DFT results

compound, space group, case, measured, theory, bulk elastic modulus [GPa]
Ho3CrC3, Cmcm, -, -, r2SCAN meta-GGA, 129
Sm-124 (Ba2SmCu4O8), -, -, -, r2SCAN meta-GGA, 118
Cd1 Cu2 S3 Si1 Te1, Pmn2_1, -, -, r2SCAN meta-GGA, 72
Ca1 Ge1 Mg1 O4, Pnma, -, -, r2SCAN meta-GGA, 105
Ag2 Ge1 S3, Cmc2_1, -, -, r2SCAN meta-GGA, 56
ScIrSb, Pnma, -, -, r2SCAN meta-GGA, 145
chalcopyrite CdSiP2, -, -, bulk modulus = 97 GPa (chalcopyrite), r2SCAN meta-GGA, 83
Ni3 Sn4, C2/m, -, -, r2SCAN meta-GGA, 113
As2 P1 Sr1, C2/m, -, -, r2SCAN meta-GGA, 45
Al1 Cu2 Ga1 S4, I-4, -, -, r²SCAN+rVV10, 91
Ca1 O6 Pb2 Ru1, P2_1/c, -, -, r2SCAN meta-GGA, 119
Ba8Mn8O21, Pm, -, -, r²SCAN+U, 105
La2 Ni1 O4, P4_2/ncm, -, -, r²SCAN+U, 137
Ba2 O4 Sc1, I4/mmm, -, -, r2SCAN meta-GGA, 96
Sc5 Se5 Si1, Cm, -, -, r2SCAN meta-GGA, 68
Li2 N2 Th1, P-3, without spin polarization, -, r2SCAN meta-GGA, 118
Ba1 F6 Ti1, R-3m, -, -, r²SCAN+U+rVV10, 64
Ti2C, R-3m, no spin, -, r2SCAN meta-GGA, 142
Co(IO3)2, P21, -, "bulk modulus = 29.8 GPa (powder, high-pressure X-ray diffraction)", r²SCAN+U, 37
tetragonal LaC2, I4/mmm, -, "bulk modulus = 76.3 GPa (tetragonal CaC2-type, 300 K, synchrotron powder XRD in diamond anvil cell)", r2SCAN meta-GGA, 97
Si1 Sn1 Te3, P-31m, -, -, r²SCAN+rVV10, 26
Ir2 Mg1 Pa2, P4/mbm, -, -, r2SCAN meta-GGA, 148
C1 In2 Pu6, Fm-3m, -, -, r2SCAN meta-GGA, 60
Ruddlesden–Popper Sr3Ti2O7, I4/mmm, -, -, DFT (PBEsol), 153
C4 Nb4 Ti1, C2/m, -, -, r2SCAN meta-GGA, 245
Li4 O5 Ti2, Cmmm, -, -, r2SCAN meta-GGA, 147
orthorhombic BaCu2Se2, -, -, -, r²SCAN+rVV10, 67
In4PS3, I4/mmm, -, -, r²SCAN+rVV10, 75
Cu7 Mn11 O24, P1, -, -, r²SCAN+U, 161
Nb2Se, C2/m, -, -, r²SCAN+rVV10, 134
Ca1 Mg14 O16 V1, P4/mmm, -, -, r²SCAN+U, 162
K2 O7 Zn6, Pnnm, -, -, r2SCAN meta-GGA, 98